First-principles data

With PBEsol+SOC, we obtain for a (110) slab of orthorhombic AlCe [Cmcm] (8.6-Å-thick slab) a N(E) within ~0.2 eV of EF of 3.123 states/eV per atom, a largest local spin magnetic moment μ_spin of 0.897 Bohr magnetons and a magnitude of the largest atomic orbital magnetic moment of 0.493 Bohr magnetons.

With DD-r2SCANH, we obtain for Pd replacing S (Pd_S) in rhombohedral GaS [R-3m] (on 1 of 14 sublattice sites) a calculated maximum gap around the Fermi energy of 2.516 eV and a calculated energy of the lowest unoccupied state relative to the highest occupied state of 2.516 eV. Experimentally, GaS (3-layer polytype, R-3m) has a band gap of 2.55 eV (film, room-temperature photoluminescence).

With r2SCAN, we obtain for a (10-10) slab of hexagonal AuInZr [P-62m] (12.4-Å-thick slab) a calculated VBM–CBM gap of 0.00 eV.

With HSE06, we obtain for a (001) film of TiTaSn (about 7 Å thick) a calculated VBM–CBM gap of 0.00 eV.

Calculations on rhombohedral PdRuSi4 [R-3m] with PBEsol yield an E_f of -0.35 eV per atom.

Calculations on In replacing Ga (In_Ga) in orthorhombic C2GaV4 [Cmcm] (on 1 of 6 sublattice sites) with LDA yield a N(E) within ~0.4 eV of EF of 0.668 states/eV per atom.

With r2SCAN+D3(BJ)-ATM, we obtain for a neutral In vacancy (site 4 of 4) in Mg2In9Sn [P4/mmm] (24-atom cell, from the pure elements) an E_f of 0.41 eV.

With WC, we obtain for rock-salt CaO [Fm-3m] a calculated maximum gap around the Fermi energy of 3.554 eV and a calculated energy of the lowest unoccupied state relative to the highest occupied state of 3.554 eV. In experiments on CaO (Fm-3m), the band gap is 7.0 eV.

With HSE06, we obtain for orthorhombic B4Mo2NbV [Amm2] a calculated VBM–CBM gap of 0.00 eV.

Calculations on Li replacing Ag (Li_Ag) in tetragonal Ag2Au2Sr [I4/mmm] (on 1 of 10 sublattice sites) with PBEsol yield a ΔE_sub of -0.64 eV.

Calculations on a (010) slab of fergusonite DyNbO4 (10.9-Å-thick slab) with PBEsol yield a largest local spin magnetic moment μ_spin of 4.881 Bohr magnetons.

With r2SCAN, we obtain for tetragonal GeTeU [I4/mmm] a N(E) within ~0.2 eV of EF of 1.111 states/eV per atom, a degree of spin polarisation around EF of 79.29 % and a largest local spin magnetic moment μ_spin of 2.120 Bohr magnetons. Experiment gives it an ordered moment of 1.5 μB (GeTeU type, for U).

With r2SCAN, we obtain for monoclinic Mo3TaW8 [C2/m] a N(E) within ~0.4 eV of EF of 0.442 states/eV per atom.

Calculations on trigonal CdPbS3Sn [P3m1] with PBEsol yield an elastic tensor component C13 of 52.56 GPa, an elastic tensor component C33 of 92.50 GPa, an elastic tensor component C44 of 32.37 GPa, a polycrystalline Poisson's ratio ν (Hill average) of 0.326, a polycrystalline P-wave velocity of 4.000 km s⁻¹ and a transverse wave speed cT in a polycrystalline solid of 2.031 km s⁻¹.

Calculations on In replacing Au (In_Au) (next to 6 Sb) in cubic Au4GeSb3 [Pm-3m] (on 1 of 16 sublattice sites) with PBEsol yield a ΔE_sub of 0.16 eV.

With WC, we obtain for a (001) slab of triclinic MoTi5 [P-1] (6.6-Å-thick slab) a N(E) within ~0.2 eV of EF of 1.890 states/eV per atom.

With PBEsol, we obtain for a (110) slab of tetragonal AgCu4 [I4/mmm] (5.6-Å-thick slab) (remark: doubtful) a N(E) within ~0.2 eV of EF of 0.355 states/eV per atom.

Calculations on trigonal Ca2RaSb2 [P-3m1] with HSE06 yield a calculated minimum direct band gap of 2.155 eV and a harmonic mean of the directional hole effective masses of 0.478 m_e.

Calculations on Cd replacing Al (Cd_Al) in orthorhombic AlAsIn3Sb3 [Pmm2] (on 1 of 4 sublattice sites) with AM05 (remark: doubtful: it includes the strain energy of another functional's geometry) yield a ΔE_sub of 0.46 eV.

Calculations on a (101) slab of tetragonal MgRh3V2 [P4/mmm] (10.9-Å-thick slab) with HSE06 (remark: doubtful: it includes the strain energy of another functional's geometry) yield a surface formation energy of 1.84 J m⁻².

Calculations on a thin (100)-oriented layer of Ag2LaZn2 (about 8 Å thick, orientation given in the ordered crystal's axes, with mercury in place of the outermost silver) with LDA yield a work function φ of 3.94 eV.

With HSE06, we obtain for monoclinic Al2BGa2InP6 [Cm] a volume per atom of 19.7 Å³ per atom.

Calculations on a neutral Au vacancy (12-fold site) in MgAu6 [P4/mmm] (28-atom cell, Mg-rich) with PBEsol yield an E_f of 0.32 eV.

With r2SCAN, we obtain for a (10-10) slab of hexagonal AlNTi2 [P63/mmc] (10.3-Å-thick slab) a mean distance to the closest neighbouring atom of 2.222 Å, a film thickness (nucleus to nucleus) of 9.239 Å and a minimum interatomic distance of 2.007 Å.

With r2SCAN, we obtain for monoclinic MoSi4Ti2V4W [Cm] a volume per atom of 13.9 Å³ per atom.

Calculations on Pd replacing Au (Pd_Au) in tetragonal Al2AuZr [P4/mmm] (on 1 of 8 sublattice sites) with PET-OMAD-S (machine-learned potential) yield a ΔE_sub of -0.17 eV.

With r2SCAN, we obtain for Ge replacing Ga (Ge_Ga) in tetragonal GaNi2O4 [I41/amd] (on 1 of 4 sublattice sites) a N(E) within ~0.4 eV of EF of 0.364 states/eV per atom, a degree of spin polarisation around EF of 87.22 %, a total magnetic moment per cell of 13 Bohr magnetons and a largest local spin magnetic moment μ_spin of 1.446 Bohr magnetons.

Calculations on a (110) slab of NaCl-type ILi (6.3-Å-thick slab) with r2SCAN+rVV10 yield an ionization potential of 5.77 eV. In experiments on ILi (Fm-3m), the ionisation energy is 7.3 eV (photoemission threshold).

Calculations on an ultrathin sheet of hexagonal Te2Ti [P63mc] (1-layer-thick film) with PBEsol+DMFT yield a maximum dynamically screened moment of a d shell in the paramagnetic state of 0.115 Bohr magnetons, a maximum instantaneous local moment of a d shell of 1.532 Bohr magnetons and a ratio of the quasiparticle effective mass to the band mass of 1.164.

With r2SCANh, we obtain for Hf replacing Nb (Hf_Nb) in monoclinic Ca2LaNbO6 [Pc] (on 1 of 4 sublattice sites) a calculated maximum gap around the Fermi energy of 3.709 eV, a calculated energy of the lowest unoccupied state relative to the highest occupied state of 1.266 eV, a total magnetic moment per cell of 1 Bohr magnetons and a largest local spin magnetic moment μ_spin of 0.627 Bohr magnetons.

With r2SCAN+D3(BJ), we obtain for a (100) slab of tetragonal MoTa4 [I4/m] (14.6-Å-thick slab) a N(E) within ~0.2 eV of EF of 0.941 states/eV per atom.

Calculations on a neutral Cr vacancy (V_Cr) (next to 2 Cr and 10 Ni) in orthorhombic Cr3Ni5 [Cmmm] (Ni-rich case, periodic cell with 32 atoms) with r2SCAN+rVV10 yield an E_f of 5.00 eV.